InBi3O7 in No. 20 by DFT (r2SCAN) => density 8.91 g/cm³, energy above competing phases 87 meV/atom, cohesive energy 3.89 eV/atom
C15 Ir2Sc in No. 227 by DFT (r2SCAN) => energy of formation -0.8 eV per atom [experimental value: formation enthalpy = -198.9 kJ/mol (powder, direct synthesis calorimetry)]
lautite (CuAsS) by r2SCAN+rVV10 => elongation of the equilibrium shape 1.01, flatness of the equilibrium shape 1.097, share of the equilibrium shape on its main form of face 22 %, mean surface energy of the equilibrium shape 0.63 J/m², formation energy of a 5 nm particle -0.141 eV per atom, sphericity of the equilibrium shape 0.95
copper germanium telluride (Cu2GeTe3) in No. 44 by DFT (LDA) => energy of formation 0.0 eV per atom [experimental value: Cu2GeTe3 (phase not stated): formation enthalpy = -92 kJ/mol (298 K, EMF)]
BZBP (Ba3ZnB5O10(PO4)) in No. 31 by r2SCAN+rVV10 => energy of formation -2.9 eV per atom
GaY2As in No. 63 by r2SCAN+rVV10 => volume 24 Å³ per atom
Mo3TiSb4O4F36 in No. 1 by r2SCAN+rVV10 => density 3.85 g/cm³, energy above competing phases 62 meV/atom, cohesive energy 4.15 eV/atom
InBa3As3 in No. 62, (101) facet by DFT (r2SCAN) => surface energy 0.5 J/m²
TiMo2C2 in C2/c, (11-1) surface by r2SCAN+rVV10 => work function 3.5 eV
InZnAgTe3 in No. 8 by r2SCAN+rVV10 => density 5.87 g/cm³, energy above competing phases 14 meV/atom, cohesive energy 2.86 eV/atom
Mg2TeO5 in No. 63 by DFT (r2SCAN) => shear modulus 67 GPa, Young's modulus 172 GPa
aluminum nitride (AlN) in No. 216 by hybrid DFT (HSE06) => energy of formation -1.5 eV per atom [experimental value: AlN (P63mc): formation enthalpy = -1.648 eV/atom (298.15 K)]